Cd_{Al} (next to 6 Ni) in PtNi2CuAl6 intermetallic [P3m1, No. 156] (substituted fraction x = 1/18) was studied in r2SCAN, where its lattice parameter a equals 4.130 Å, its lattice constant c equals 9.952 Å, its ⟨dNN⟩ (dopant site, 6-fold coordination) equals 2.580 Å and its change in cell volume per atom equals 1.644 %.
Within PBEsol, Ge substituting for Si in In2Si2O7 [C2/m] (1 in 6) is found to have a lattice parameter a of 6.638 Å, a unit-cell parameter b of 8.691 Å, a lattice constant c of 4.770 Å, a ⟨dNN⟩ (dopant site, 4-fold coordination) of 1.744 Å and a change in cell volume per atom of 1.303 %.
Within PBEsol, 2H-CuGaO2 [P63/mmc] is found to have a lattice parameter a of 2.974 Å, a lattice constant c of 11.43 Å, a crystallographic density Dx of 6.271 g/cc, a nearest-neighbor distance averaged over all atoms of 1.882 Å and a shortest interatomic distance d_min of 1.845 Å. When CuGaO2 (R-3m) is measured, the density is 6.034 g/cm³ (X-ray).
Sr2TiNbO6 [Fm-3m] was studied in PBEsol, where its lattice parameter a equals 7.913 Å.
Within r2SCAN, SnGeN2 [Ima2] is found to have a lattice parameter a of 5.663 Å, a unit-cell parameter b of 7.735 Å and a lattice constant c of 5.092 Å.
In2CS [R3m, No. 160] was studied in PBEsol, where its lattice parameter a equals 3.791 Å and its lattice constant c equals 19.79 Å.
Within PBE, B2 MnPd [Pm-3m, No. 221] is found to have a lattice parameter a of 3.107 Å. Measurements on MnPd (Pm-3m) find a = 3.15 Å (diffraction).
CoAuIn2 [Cmmm] was studied in PBE, where its lattice parameter a equals 5.538 Å, its unit-cell parameter b equals 9.617 Å, its lattice constant c equals 9.276 Å, its crystallographic density Dx equals 9.792 g/cc, its nearest-neighbor distance averaged over all atoms equals 2.766 Å and its avg. distance from Co to its 10 NNs equals 2.784 Å.
A film with its surfaces parallel to the (0001) planes of Pb (thickness ≈ 12 Å) was studied in PBEsol, where its lattice parameter a equals 3.439 Å, its nearest-neighbor distance averaged over all atoms equals 3.385 Å and its thickness between the outermost atoms equals 8.542 Å.
Ga substituting for In (site 2 of 2) in Mg5In2 [C2/m] (25% Ga) was studied in PBE, where its lattice parameter a equals 15.90 Å, its unit-cell parameter b equals 6.174 Å, its lattice constant c equals 7.356 Å, its ⟨dNN⟩ (dopant site, 10-fold coordination) equals 2.969 Å and its change in cell volume per atom equals -2.876 %.
Within r2SCAN, Li2SiO3 [Cmc21] is found to have a lattice parameter a of 9.353 Å, a unit-cell parameter b of 5.365 Å, a lattice constant c of 4.664 Å, a crystallographic density Dx of 2.553 g/cc, a nearest-neighbor distance averaged over all atoms of 1.718 Å and a shortest interatomic distance d_min of 1.595 Å. As measured, it has a = 9.394, b = 5.404, c = 4.649 Å (298 K, diffraction, on the paper's own axes) and a density of 2.52 g/cm³ (298 K).
Within PBE, Pd2Co3NiO6 (palladium cobalt nickel oxide) [C2/m, No. 12] is found to have a lattice parameter a of 14.77 Å, a unit-cell parameter b of 2.848 Å, a lattice constant c of 6.082 Å, a crystallographic density Dx of 7.335 g/cc, a nearest-neighbor distance averaged over all atoms of 1.902 Å and an angle between the a and c axes of the conventional cell of 105.6 degrees.
Within PBE, Sb_{Si} (site 2 of 2) in SnSi3O8 [P2/m, No. 10] (substituted fraction x = 1/12) is found to have a lattice parameter a of 4.421 Å, a unit-cell parameter b of 2.883 Å, a lattice constant c of 8.899 Å, a ⟨dNN⟩ (dopant site, 6-fold coordination) of 2.080 Å and a change in cell volume per atom of 3.983 %.
Within r2SCAN, CdAs2 (cadmium arsenide) [I4_122, No. 98] is found to have a lattice parameter a of 8.051 Å, a lattice constant c of 4.712 Å, a crystallographic density Dx of 5.704 g/cc, a nearest-neighbor distance averaged over all atoms of 2.537 Å and an avg. distance from As to its 4 NNs of 2.584 Å. As measured, CdAs2 (I4122) has a = 7.954, c = 4.678 Å and a density of 5.86 g/cm³ (293 K).
Within r2SCAN, Pb substituting for Ga (site 1 of 5) in Ga5InN6 [P3m1] (1 in 15) is found to have a lattice parameter a of 3.276 Å, a lattice constant c of 16.04 Å, a ⟨dNN⟩ (dopant site, 4-fold coordination) of 2.276 Å and a change in cell volume per atom of 3.210 %.
ZnSnO3 (zinc tin oxide) [C2/m, No. 12] was studied in PBE, where its lattice parameter a equals 11.42 Å, its unit-cell parameter b equals 3.256 Å, its lattice constant c equals 8.430 Å and its angle between the a and c axes of the conventional cell equals 114.7 degrees.
Within PBEsol, Si3C5 [P-43m, No. 215] is found to have a lattice parameter a of 4.178 Å.
Ru_{Ti} in beta-TiCl3 (substituted fraction x = 1/6) was studied in rev-vdW-DF2, where its lattice parameter a equals 6.151 Å, its lattice constant c equals 5.673 Å, its ⟨dNN⟩ (dopant site, 6-fold coordination) equals 2.381 Å and its change in cell volume per atom equals -0.516 %.
C substituting for As (next to 3 In and 3 Sc) in ScInAlAs3 [P3m1] (8.33% C) was studied in PBEsol, where its lattice parameter a equals 3.802 Å, its lattice constant c equals 9.368 Å, its ⟨dNN⟩ (dopant site, 6-fold coordination) equals 2.386 Å and its change in cell volume per atom equals -3.564 %.
LaTa3O9 (lanthanum tantalum oxide) [C2/m, No. 12] was studied in PBEsol, where its lattice parameter a equals 16.64 Å, its unit-cell parameter b equals 5.540 Å, its lattice constant c equals 9.670 Å and its angle between the a and c axes of the conventional cell equals 125.0 degrees.
Ti_{Hf} in HfZr3CN3 [Pmmm, No. 47] (substituted fraction x = 1/4) was studied in r2SCAN, where its lattice parameter a equals 3.246 Å, its unit-cell parameter b equals 4.585 Å, its lattice constant c equals 6.505 Å, its ⟨dNN⟩ (dopant site, 6-fold coordination) equals 2.265 Å and its change in cell volume per atom equals -0.891 %.
CoNiAl2 intermetallic [Pmm2, No. 25] was studied in PBE, where its lattice parameter a equals 2.693 Å, its unit-cell parameter b equals 3.655 Å, its lattice constant c equals 5.047 Å, its crystallographic density Dx equals 5.735 g/cc, its nearest-neighbor distance averaged over all atoms equals 2.453 Å and its shortest interatomic distance d_min equals 2.445 Å.
Si_{N} (next to 2 Ge and 1 Sn) in Sn3Ge3N8 [P-6, No. 174] (6.25% Si-doped) was studied in PBE, where its lattice parameter a equals 8.659 Å, its lattice constant c equals 3.355 Å, its ⟨dNN⟩ (dopant site, 3-fold coordination) equals 2.376 Å and its change in cell volume per atom equals 5.196 %.
F substituting for O (site 4 of 4) in Cu2InGaO4 [P-6m2] (1 in 24) was studied in PBE, where its lattice parameter a equals 3.193 Å, its lattice constant c equals 23.46 Å, its average distance from the impurity site to its closest neighbour equals 1.902 Å and its change in cell volume per atom equals 1.184 %.